First-principles data

Q: What does HSE06 give for the strontium magnesium tin nitride SrMg₃SnN₄ in #8?
A: The calculated direct band gap is 2.05 eV.

Q: What does HSE06+D3 give for the zirconium tin sulfide ZrSnS₃ in #62?
A: The calculated direct band gap is 1.28 eV, the ρ is 4.51 g/cm³ and the ΔE vs. competing phases is -9 meV/atom.
Measurements on it find a band gap of 1.16 eV (powder, optical measurement) and a density of 4.302 g/cm³ (orthorhombic, calculated from X-ray cell).

Task: estimate the HSE06 result for Cd₅OS₄ in #119.
Answer: calculated direct band gap 1.80 eV

Task: estimate the HSE06 result for Zn₂GaO₂N in #36.
Answer: calculated direct band gap 2.64 eV

Task: estimate the HSE06 result for the mercury phosphide HgP₂ in #194.
Answer: calculated direct band gap 0.58 eV

Q: What does HSE06 give for the yttrium gallium oxide Y₄Ga₄O₁₁ in #1?
A: The calculated direct band gap is 3.07 eV and the calculated Eg (with SOC) is 2.74 eV.

Task: estimate the HSE06 result for CuC₂N₃ in #63.
Answer: calculated direct band gap 3.79 eV

Q: What does HSE06 give for the iridium nitride IrN₂ in #14?
A: The calculated direct band gap is 1.75 eV and the calculated Eg (with SOC) is 1.10 eV.

Q: What does HSE06 give for BaPb(BO₃)₂ in #148?
A: The calculated direct band gap is 4.09 eV.

Task: estimate the HSE06 result for sanmartinite (ZnWO₄).
Answer: calculated direct band gap 4.42 eV

Q: What does HSE06 give for Mg2Si in Fm-3m?
A: The calculated direct band gap is 2.54 eV.
Measurements on it find a smallest direct gap of 2.27 eV (antifluorite, E0 transition at k = 0, tentative assignment, electroreflectance).

Task: estimate the HSE06 result for Cd₂ZnSe₂S in #8.
Answer: calculated direct band gap 1.87 eV and calculated Eg (with SOC) 1.78 eV

Task: estimate the HSE06+D3 result for Mg2Ga2SeS4 in P-3m1.
Answer: calculated direct band gap 1.51 eV, calculated Eg (with SOC) 1.36 eV, ρ 3.67 g/cm³ and ΔE vs. competing phases 38 meV/atom

Q: What does HSE06 give for the lead gallium oxide PbGa₂O₄ in #40?
A: The calculated direct band gap is 4.75 eV.

Q: What does r2SCAN give for ordered Sr₀.₅Ca₀.₅O₂ in #5?
A: The calculated direct band gap is 4.08 eV.

Q: What does HSE06 give for SrHfSiO5 in C2/c?
A: The calculated direct band gap is 6.56 eV.

Q: What does HSE06 give for the strontium magnesium phosphide SrMg₂P₂ in #164?
A: The calculated direct band gap is 2.98 eV and the calculated Eg (with SOC) is 2.09 eV.

Q: What does HSE06 give for Ca5Sb2Te2 in Cmce?
A: The calculated direct band gap is 1.32 eV, the calculated Eg (with SOC) is 1.13 eV, the ρ is 4.08 g/cm³ and the ΔE vs. competing phases is 27 meV/atom.

Q: What does HSE06 give for Ba₂P₂Se₆ in #14?
A: The calculated direct band gap is 3.22 eV.

Q: What does HSE06 give for Ag₂HgSnTe₂Se₂ in #5?
A: The calculated direct band gap is 0.52 eV.

Task: estimate the HSE06 result for the sodium molybdenum oxide Na₂MoO₄ in #227.
Answer: calculated direct band gap 6.16 eV, calculated Eg (with SOC) 6.13 eV, ρ 3.61 g/cm³ and ΔE vs. competing phases -107 meV/atom
Experiment gives Na2MoO4 (Fd-3m) an optical gap of 4.57 eV (absorption edge from [F(R)hv]^2 plot, UV-Vis diffuse reflectance) and a density of 3.5 g/cm³.

Task: estimate the HSE06 result for GaSiO₃ in #162.
Answer: calculated direct band gap 5.27 eV

Q: What does HSE06 give for the rubidium cadmium tin telluride Rb₂CdSnTe₄ in #121?
A: The calculated direct band gap is 1.88 eV.

Q: What does HSE06 give for C₈N₂F₄ in #5?
A: The calculated direct band gap is 4.11 eV.

Task: estimate the r2SCANh result for cubic Lu₂O₃.
Answer: calculated direct band gap 5.05 eV, calculated Eg (with SOC) 4.95 eV, ρ 9.52 g/cm³ and ΔE vs. competing phases -643 meV/atom
As measured, it has a band gap of 5.8 eV (cubic) and a density of 9.41 g/cm³ (cubic, 298 K).

Q: What does HSE06 give for Cu₂HgGeTe₄ in #82?
A: The calculated direct band gap is 0.39 eV.

Task: estimate the HSE06 result for the lithium indium fluoride LiInF₄ in #60.
Answer: calculated direct band gap 6.64 eV, calculated Eg (with SOC) 6.64 eV, ρ 4.65 g/cm³ and ΔE vs. competing phases -7 meV/atom

Task: estimate the HSE06 result for ordered In₁.₇₅Ga₀.₂₅O₃ in #15.
Answer: calculated direct band gap 2.69 eV

Q: What does HSE06 give for CuAs₂O₆ in #12?
A: The calculated direct band gap is 3.69 eV.

Q: What does HSE06+D3 give for CsSbS₂ in #14?
A: The calculated direct band gap is 2.83 eV, the calculated Eg (with SOC) is 2.64 eV, the ρ is 4.31 g/cm³ and the ΔE vs. competing phases is 8 meV/atom.

Q: What does HSE06+D3 give for Ag₂GeSeS₂ in #36?
A: The calculated direct band gap is 1.59 eV, the ρ is 5.27 g/cm³ and the ΔE vs. competing phases is 20 meV/atom.

Q: What does HSE06 give for the potassium vanadium oxide KVO₃ in #57?
A: The calculated direct band gap is 4.65 eV.
As measured, it has a band gap of 3.1 eV (powder, 295 K, diffuse reflectance).